Computed values

Formula & Space group & System & Method & Remark & Result & experimental value \\
\hline
EuPd$_{5}$ & P6/mmm & - & PET-OMat-S (machine-learned potential) & - & E$_{form}$ -0.4 eV/atom & - \\
Co2Cu2NiAl5 & P-1 & - & MACE-MPA-0 (machine-learned potential) & - & E$_{form}$ -0.5 eV/atom & - \\
C$_{4}$H$_{10}$N$_{2}$O$_{4}$ & Pccn & (010) biaxial strain, ε = -2% & r²SCAN+D3(BJ)-ATM & - & average electron effective mass 3.11 mₑ & - \\
BaSbH & P1 & - & GGA-PBEsol & - & G$_{Hill}$ 16.19 GPa; E$_{VRH}$ 41.33 GPa; Poisson's ratio ν$_{H}$ in the Hill approximation 0.276; aggregate compressional wave velocity V$_{P}$ 3.177 km s⁻¹; shear sound speed (polycrystalline) 1.766 km s⁻¹ & - \\
D024 HfPd$_{3}$ & - & - & MACE-MPA-0 (machine-learned potential) & - & lowest ω$_{opt}$(Γ) (< 0 if imaginary) 65.98 cm⁻¹ & - \\
AgSb$_{2}$PSe$_{2}$ & I$\bar{4}$m2 & - & GGA-PBEsol & doubtful: it relaxed to a cell whose proportions differ from the given one's by over 8% & N(E) within ~0.2 eV of E$_{F}$ 0.396 states/eV per atom & - \\
SrAuO$_{2}$ & R$\bar{3}$m & - & r²SCAN & - & average volume per atom 20 Å3/atom & - \\
Ag$_{5}$Cu$_{2}$Au & Pmm2 & - & TM & - & N(E) within ~0.4 eV of E$_{F}$ 0.283 states/eV per atom & - \\
Fe$_{3}$Ir & P4/mmm & (001) biaxial strain, ε = +3.6% & TM & - & average volume per atom 13 Å3/atom & - \\
Pd$_{2}$AuCuSn$_{4}$ & P312 & - & DFT-LDA & doubtful: it includes the strain energy of another functional's geometry & E$_{form}$ -0.3 eV/atom & - \\
AlP5N5As & P-6m2 & - & RPA@r²SCAN & - & E$_{form}$ 1.1 eV/atom & - \\
C3H3N7S3 & P-1 & at 1.5 GPa & r²SCAN+D3(BJ) & doubtful: the cell isn't fully relaxed & average volume per atom 12 Å3/atom & - \\
GaB3N2P2 & - & sheet, +2% uniaxial strain in its plane, at right angles to a shortest lattice vector & GW (G0W0 from r²SCAN) & - & calculated direct band gap 3.780 eV & - \\
Zr3TiIn2C2 & P3m1 & - & r²SCAN & - & average volume per atom 18 Å3/atom & - \\
BaSrMgLaTe$_{4}$ & P2/m & - & PET-OMat-S (machine-learned potential) & - & incompressibility 37 GPa & - \\
rock-salt ZrS & Fm-3m & - & r²SCAN & - & average volume per atom 18 Å3/atom & ZrS (P4/nmm): volume 19.88 Å³/atom (diffraction) \\
GeSi$_{10}$C$_{5}$ & P3m1 & at a pressure of 8 GPa & vdW-DF3-opt2 & - & N(E) within ~0.4 eV of E$_{F}$ 0.257 states/eV per atom & - \\
YSc2AlN4 & C2/m & - & PET-OMat-S (machine-learned potential) & - & G$_{Hill}$ 121.3 GPa; E$_{VRH}$ 298.0 GPa; Poisson's ratio ν$_{H}$ in the Hill approximation 0.229; aggregate compressional wave velocity V$_{P}$ 8.617 km s⁻¹; shear sound speed (polycrystalline) 5.111 km s⁻¹; Debye temperature Θ$_{D}$ from the average sound velocity 742.2 K & - \\
CrV2MoO6 & R3 & -2.4% biaxial strain in the (0001) plane & GGA-PBEsol & - & lattice parameter a 4.621 Å; cell length c 15.14 Å; ρ$_{calc}$ 6.153 g/cc; nearest-neighbor distance averaged over all atoms 1.938 Å; minimum distance from Cr to its nearest neighbors 1.921 Å; first-shell Cr bond distance (max.) 1.979 Å & - \\
Sc$_{4}$ZrFe$_{5}$ & P4/mmm & - & r²SCAN+rVV10 & doubtful: the cell's symmetry or starting geometry may have kept it from a lower structure & N(E) within ~0.2 eV of E$_{F}$ 1.325 states/eV per atom & - \\
V2MoO8 & Cmm2 & +1% biaxial strain in the (010) plane & r²SCAN & - & lattice parameter a 3.692 Å; length of lattice vector b 19.11 Å; cell length c 4.113 Å; ρ$_{calc}$ 3.730 g/cc; nearest-neighbor distance averaged over all atoms 1.732 Å; minimum distance from V to its nearest neighbors 1.597 Å & V2MoO8 (Cmm2): a = 3.62, b = 19.4, c = 4.13 Å (diffraction, on the paper's own axes) \\
VFe2Al & Fm-3m & -0.5% biaxial strain in the (001) plane & DFT-LDA & - & lowest ω$_{opt}$(Γ) (< 0 if imaginary) 243.3 cm⁻¹ & - \\
CaCuO$_{2}$ & Cmmm & at a pressure of 4 GPa & r²SCAN & - & lattice parameter a 5.356 Å; length of lattice vector b 10.93 Å; cell length c 3.097 Å; ρ$_{calc}$ 4.969 g/cc; nearest-neighbor distance averaged over all atoms 2.045 Å; minimum distance from Ca to its nearest neighbors 2.399 Å & - \\
Zr3Ti3CoSeS & P-6 & - & MACE-MPA-0 (machine-learned potential) & - & G$_{Hill}$ 58.51 GPa; E$_{VRH}$ 154.7 GPa; single-crystal elastic constant C11 194.2 GPa; single-crystal elastic constant C12 98.59 GPa; single-crystal elastic constant C13 123.0 GPa; single-crystal elastic constant C33 244.6 GPa & - \\